Calculated properties

WOCl<sub>4</sub> (space group No. 79) was studied in r2SCAN+rVV10 (remark: the highest polar mode's), where its zone-center TO phonon frequency equals 834 cm^-1.
marcasite-type OsP<sub>2</sub> was studied in BEEF-vdW, where its atomic volume equals 15 Å3/atom. Experimentally, it has a volume of 14.64 Å³/atom (diffraction).
BeAl2O4 (space group Pnma) was studied in PBEsol, where its lattice constant a equals 9.422 Å, its b-axis lattice constant equals 5.486 Å and its cell length c equals 4.433 Å. Experimentally, it has a = 9.402, b = 5.475, c = 4.426 Å (diffraction, on the paper's own axes).
Within rVV10, lacunar spinel Nb<sub>4</sub>GaS<sub>8</sub> is found to have a spin magnetic moment of Nb of 0.00 μB.
Within B3LYP, antifluorite K<sub>2</sub>O is found to have an atomic volume of 22 Å3/atom. As measured, it has a volume of 22.22 Å³/atom (diffraction).
D022 TaPd3 (space group I4/mmm) was studied in rVV10, where its magnetic moment per atom equals 0.0 μB/atom.
Within B3LYP, hcp Er is found to have a bulk modulus B<sub>0</sub> of 43 GPa. Experiment gives it a bulk modulus of 44.4 GPa (hcp, 300 K).
Within PBE+D3, phenakite-type MoLi<sub>2</sub>O<sub>4</sub> is found to have an atomic volume of 13 Å3/atom. In the lab, it shows a volume of 13.49 Å³/atom (150 K, diffraction).
Nb<sub>2</sub>CAs MAX phase was studied in AM05 (remark: without LO-TO splitting), where its highest phonon wavenumber at q = 0 (without LO–TO splitting) equals 633 cm^-1.
Within revPBE+D3, Mn3O4 (space group I41/amd) (remark: D3 may have made this false; the highest of several in any direction) is found to have a LO phonon frequency at Γ of 620 cm^-1.
Within r2SCAN+D3, Ba2GdInTe5 (space group Cmc21) is found to have a lattice constant a of 4.559 Å, a b-axis lattice constant of 20.286 Å and a cell length c of 14.196 Å. As measured, it has a = 4.501 Å (153 K, X-ray diffraction, on the paper's own axes).
Within PBEsol, the lanthanum germanide La<sub>5</sub>Ge<sub>3</sub> (space group No. 193) is found to have a spin magnetic moment of La of 0.00 μB.